Calculated properties

compound; space group; case; lab value; theory; calculated bandgap [eV]
TiS₂; P-3m1; under biaxial strain of +1.5% in the (0001) plane; unstrained TiS2 (C6 (CdI2 type), P-3m1): optical gap 0.7 eV (298 K, near-stoichiometric, slightly Ti-rich); r2SCAN+rVV10; 0.24
Ge4S7Se; P3m1; +2% biaxial strain in the (0001) plane; -; HSE06; 0.68
SnC; F-43m; keeping the TiC lattice; -; optB88-vdW; 1.46
ZrS₂; Fd-3m; -; ZrS2 (phase not stated): band gap 1.68 eV (indirect); TPSS; 0.42
Al2Mo; P-3m1; -; Al2Mo (phase not stated): band gap 0 eV (metallic, no gap); PBE; 0.00
SiGe; P-6m2; -; Si0.5Ge0.5 (alloy, amorphous): optical gap 1.43 eV (film, hydrogenated a-Si,Ge:H, about 50 at.% Ge, magnetron sputtered, Tauc plot); PBE0; 1.60
GaTe; -; sheet; -; PBEsol; 1.53
CaLa₂S₄; I-42d; -; CaLa2S4 (Th3P4 type, I-43d): band gap 2.7 eV (powder); PBEsol; 1.93
ordered Hf₀.₅Zr₀.₅O₂; Cmmm; under biaxial strain of -1.5% in the (001) plane; -; PBE0@PBE; 6.51
ordered HfS₁.₅Se₀.₅; -; isolated sheet; -; HSE06; 1.70
Janus SnSSe; -; under biaxial strain of +1% in the (0001) plane; SnSSe (alloy, P-3m1): band gap 1.59 eV (nanostructure, diffuse reflectance); LDA (VWN); 0.51
Hf₂PdH₂; I4/mmm; under biaxial strain of +3% in the (001) plane; -; PBE; 0.00
Tl₂ZnZrS₄; C2/m; under biaxial strain of +3% in the (001) plane; -; HSE06@PBE; 1.60
ordered Ge₀.₂₅Si₀.₇₅O₂; C2/m; -; -; r2SCAN; 4.69
Ge₁₁C; P3m1; under biaxial strain of -0.8% in the (0001) plane; -; SCAN; 0.00
ScYAl₄N₆; Cm; -; -; PBE0; 4.63